Crystal; Symmetry; System; Theory; Mean atomic volume [Å3/atom]; experiment
Al2AsSb; R3m; -; DFT (PBE); 27.0; -
Ge3N8Zr3; C2, No. 5; biaxially strained by +0.5% in the (100) plane; SevenNet-l3i5 (machine-learned potential); 13.1; -
xifengite (Fe5Si3); -; -; DFT (PBE); 11.4; volume = 11.58 Å³/atom (diffraction)
CaO2Sr; R-3m, No. 166; +1.2% uniaxial strain parallel to [0001]; DFT-LDA; 14.8; -
willemite-II trisilicon tetranitride; -; biaxially strained by +3% in the (001) plane; r2SCAN+rVV10; 9.8; unstrained Si3N4 (P63/m): volume = 10.39 Å³/atom (200 K, diffraction)
ZnGePAs; I212121; +1% uniaxial strain along [010]; SevenNet-l3i5 (machine-learned potential); 22.0; -
stannite Cu2CdSnSe4; I-42m; -; DFT (r2SCAN); 24.6; volume = 24.26 Å³/atom (diffraction)
Ge7Ni4Ti4; I4/mmm, No. 139; -; DFT (PBE); 14.3; -
Ag3SiP7; P21/m; -; DFT-LDA; 17.9; -
zinc tin trioxide; C2/m, No. 12; P = 6 GPa; DFT (PBE); 12.2; -
GaHgO6Sn2; R3, No. 146; -; SevenNet-0 (machine-learned potential); 12.7; -
WS2; P63/mmc; +2% biaxial strain in the (0001) plane; CHGNet 0.3.0+D3(BJ) (machine-learned potential); 18.1; unstrained WS2 (P63/mmc): volume = 17.68 Å³/atom (diffraction)
Li2HfO3; C2/m; -; DFT (PBE); 10.9; -
Ba3ZrTi2O9; P4/mmm; -2.4% biaxial strain in the (001) plane; DFT (PBEsol); 12.8; -
HfMo2N4W; P2/m, No. 10; biaxially strained by +1% in the (100) plane; DFT (PBE); 10.7; -
LaRuSi; P4/nmm; -3% biaxial strain in the (001) plane; DFT (PBEsol); 20.1; unstrained LaRuSi (P4/nmm): volume = 20.92 Å³/atom (diffraction)